Computed values

At the PBEsol level, RuTiWTa (F-43m) shows a density of 13.96 g/cc, an avg. NN distance rNN of 2.707 Å, an a-axis lattice constant of 6.253 Å and a mean distance between the titanium site and the 8 closest atoms of 2.707 Å.
At the PBEsol level, RuIr (P4/mmm) shows a density of electronic states g(E) within roughly 0.2 eV on either side of the Fermi level of 0.880 states/eV per atom, a Voigt–Reuss–Hill shear modulus of 246.8 GPa, an E_VRH of 605.7 GPa, a C11 of 739.9 GPa, a C12 of 131.1 GPa and a C13 of 242.2 GPa.
According to PET-OMAD-S (machine-learned potential), Pd2YSi2 (I4/mmm) has a volume of 16.6 Å3/atom.
At the LDA level, alpha-sodium cobalt oxide shows an average electron effective mass of 1.05 m_e.
When NiScSb (F-43m) is measured, the thermal conductivity is 8.1 W/(m K) (295 K, measured total). At the PET-OMat-S (machine-learned potential) level, half-Heusler NiScSb shows a Tr(κL)/3 at 300 K of 12.45 W/m-K and a mean κ_lat of the monoisotopic crystal at T = 300 K of 12.83 W/m-K.
In experiments on Pt (Fm-3m), the plasma energy is 6.6 eV (300 K, infrared Drude fit). At the PBEsol level, Pt (Fm-3m) shows a density of electronic states g(E) within roughly 0.2 eV on either side of the Fermi level of 1.764 states/eV per atom, a mean carrier speed at the Fermi energy of 4.378 10⁵ m/s, a ħω_p (directional average) of 8.881 eV and a mean ρ0 × λ over crystal directions of 3.446 10⁻¹⁶ Ω m².
According to PBEsol, MoHfCO (P3m1) (on the lattice of HfMoCN) has a phonon contribution to the basal-plane electrical resistivity at 300 K of 42.22 μΩ·cm, an e-ph resistivity at 300 K (I ∥ c) of 386.7 μΩ·cm, an electron-phonon interaction constant lambda of 0.424 and an electron MFP at 300 K of 3.854 nm.
According to PBEsol, TiZrN (Pmn21) has a lowest Γ-point phonon frequency excluding acoustic modes (imaginary reported as negative) of 61.08 cm⁻¹, an electron-phonon interaction constant lambda of 0.373 and an electron MFP at 300 K of 5.325 nm.